marcasite-type FeSe2 in Pnnm, -1.2% biaxial strain in the (100) plane by GW (G0W0 from PBE) -> calculated energy gap 0.77 eV; vs expt.: unstrained FeSe2 (orthorhombic, Pnnm): band gap 1.0 eV
VTiC in R3m by DFT-r2SCAN -> calculated energy gap 0.00 eV
GaAl<sub>2</sub>P<sub>3</sub> in I-4m2 by HSE06@PBE -> calculated energy gap 2.27 eV
NaSn in P4/mmm, on the lattice of NaBi by DFT (LDA) -> calculated energy gap 0.00 eV
zinc-blende GaP in F-43m by GW (G0W0 from PBE) -> calculated energy gap 1.99 eV; vs expt.: band gap 2.26 eV (zinc blende, indirect)
ZnSiN<sub>2</sub> (zinc silicon nitride) in P3m1, at 4.5 GPa by HSE06@PBE -> calculated energy gap 2.37 eV
rock-salt BaSe in Fm-3m by DFT-PBEsol -> calculated energy gap 1.82 eV; vs expt.: band gap 3.7 eV
elpasolite caesium sodium bismuth chloride by PBE0@PBE -> calculated energy gap 5.39 eV; vs expt.: optical gap 3.42 eV (UV-vis absorption)